Computed values

Q: What does DFT-r2SCAN give for a (1 0 2)-oriented surface of Tm2BiO2 [I4/mmm, no. 139]?
A: The electron work function is 3.64 eV.

Task: estimate the DFT-PBEsol result for Cu3Ga [I4/mmm, no. 139].
Answer: modulus of elasticity in shear 43 GPa and Young's modulus of elasticity 119 GPa

Task: estimate the DFT-r2SCAN result for ScZrPd6 [Fm-3m] (spin-orbit: if heavy).
Answer: r2SCAN electron-phonon resistivity at room temperature in the lowest-resistivity direction, including any SOC correction 5.59 uOhm cm, resistivity anisotropy ρ_max/ρ_min (r2SCAN, with any spin-orbit correction) 1.00, ρph(77 K) from Ziman's formula (r2SCAN, with any SOC correction) 0.79 uOhm cm, phonon-limited TCR at room temperature (r2SCAN, including any SOC correction) 0.366 % per K, Drude scattering time τ at room temperature 54.4 fs and unscreened plasma frequency ωp from the r²SCAN functional 4.01 eV

Task: estimate the r2SCAN+rVV10 result for MgIn4ON4 [Cmc21, no. 36].
Answer: total magnetic moment per atom 0.00 μB per atom

Task: estimate the DFT-r2SCAN result for Ca2YN2 [R-3m, no. 166].
Answer: crystal density 3.28 g/cm³, signed distance to the hull of all other phases (positive above) 13 meV atom⁻¹, cohesive energy Ec 4.88 eV per atom and D(EF) 0.14 per eV per atom

Q: What does DFT-r2SCAN give for Mg4B2O3 [P-3m1, no. 164]?
A: The crystal density is 3.26 g/cm³, the signed distance to the hull of all other phases (positive above) is 48 meV atom⁻¹, the cohesive energy Ec is 5.08 eV per atom and the D(EF) is 0.06 per eV per atom.

Q: What does DFT-HSE06 give for Cs2WOF6 [Cc, no. 9]?
A: The calculated Eg is 6.83 eV.

Task: estimate the DFT-r2SCAN result for a (10-14)-oriented surface of NiMoN2 [P63/mmc, no. 194].
Answer: surface formation energy 2.36 J/m2

Task: estimate the r2SCAN+rVV10 result for LiPtSbS2 [Pca21, no. 29].
Answer: bulk modulus K 76 GPa

Task: estimate the DFT-r2SCAN result for BiTiVO6 [P21212, no. 18].
Answer: V/N 12.1 Å3/atom

Task: estimate the vdW-DF-cx result for YAlC [Cmcm, no. 63].
Answer: E_f -0.51 eV per atom

Task: estimate the Boltzmann equation in PET-MAD, on a structure that the potential relaxed and DFT didn't result for HgZn2Be7Te10 [P-4m2, no. 115] (temperature: 300).
Answer: directionally averaged lattice contribution to the thermal conductivity at room temperature (MLFF + BTE) 7.30 W/mK, κL along the highest-κL direction (BTE, MLIP, 300 K) 9.45 W/mK, LTC in the most thermally resistive direction at room temperature from the phonon Boltzmann equation with MLIP force constants 3.01 W/mK, ratio of largest to smallest principal lattice thermal conductivity at room temperature from the phonon Boltzmann equation with a machine-learnt potential 3.14, average isotopically pure lattice thermal conductivity at room temperature (BTE, machine-learning potential) 8.31 W/mK and mean frequency-normalised phonon linewidth at room temperature from MLIP-based Boltzmann transport 1.03 %

Q: What does HSE06 with spin-orbit coupling where it matters, over all directions give for NaLiCa4Sb2O2 [I4/mmm, no. 139] (carriers: both)?
A: The effective mass of electrons is 0.20 m0.

Q: What does DFT-r2SCAN give for the (012) surface of YMg3Rh [P21/m]?
A: The surface formation energy is 0.95 J/m2.

Q: What does DFT-r2SCAN give for a (1 0 0)-oriented surface of germanium arsenide (GeAs) [Pnnm, no. 58]?
A: The surface formation energy is 0.25 J/m2.

Q: What does Boltzmann equation in r2SCAN give for Cu2HgSiTe2S2 [C2, no. 5]?
A: The κl,avg (300 K, phonon BTE, r2SCAN) is 1.39 W/mK, the lattice thermal conductivity along the least conductive direction at room temperature (BTE, r2SCAN) is 1.07 W/mK, the lattice thermal conductivity anisotropy ratio κ_max/κ_min at room temperature (BTE, r2SCAN) is 1.48, the r2SCAN Boltzmann-equation mean phonon linewidth relative to frequency at room temperature is 3.30 % and the fractional contribution of intermode tunnelling to κph at room temperature from the phonon Boltzmann equation in r2SCAN is 5.08 %.

Task: estimate the r2SCAN+rVV10 result for PaRu3C [Pm-3m, no. 221].
Answer: V/N 14.2 Å3/atom

Q: What does r2SCAN+U give for KNaNi2O4 [C2/m]?
A: The maximum local moment m_max is 1.01 μB, the μ0M is 0.00 T and the E(lowest non-FM order) − E(FM) is -5 meV per magnetic atom.

Task: estimate the r2SCAN+rVV10, for the best-conducting or the mean polarisation result for B2 YCu (remark: above a zero of ε1 at 2.19 eV that is too damped to count).
Answer: first plasmon energy Ep (best-conducting or mean polarisation) 10.46 eV

Task: estimate the Boltzmann equation in r2SCAN result for Pt3IrS8 [P2/m] (temperature: 300).
Answer: κl,avg (300 K, phonon BTE, r2SCAN) 32.96 W/mK, r2SCAN phonon thermal conductivity κph in the direction of poorest heat conduction at room temperature 4.19 W/mK, κph anisotropy (most conductive over least conductive direction) at room temperature in r2SCAN 16.3, r2SCAN average phonon linewidth-to-frequency ratio at room temperature 0.3 % and fractional contribution of intermode tunnelling to κph at room temperature from the phonon Boltzmann equation in r2SCAN 0.45 %

Q: What does HSE06, on the structure from r2SCAN give for Li3TaO4 [P2/c]?
A: The optical dielectric constant ε∞ calculated with HSE06 is 3.47.

Task: estimate the DFT-r2SCAN result for YMnAsO6 [P312, no. 149].
Answer: signed distance to the hull of all other phases (positive above) 29 meV atom⁻¹

Task: estimate the r2SCAN+rVV10 result for Pr2O2S [P-3m1].
Answer: E_f -3.37 eV per atom
When it is measured, the formation enthalpy is -1743 kJ/mol, or -3.612 eV/atom (powder, average of compiled experimental values).

Task: estimate the r2SCAN+rVV10 result for Y5Ru2Bi [I4/mcm, no. 140].
Answer: total magnetic moment per atom 0.00 μB per atom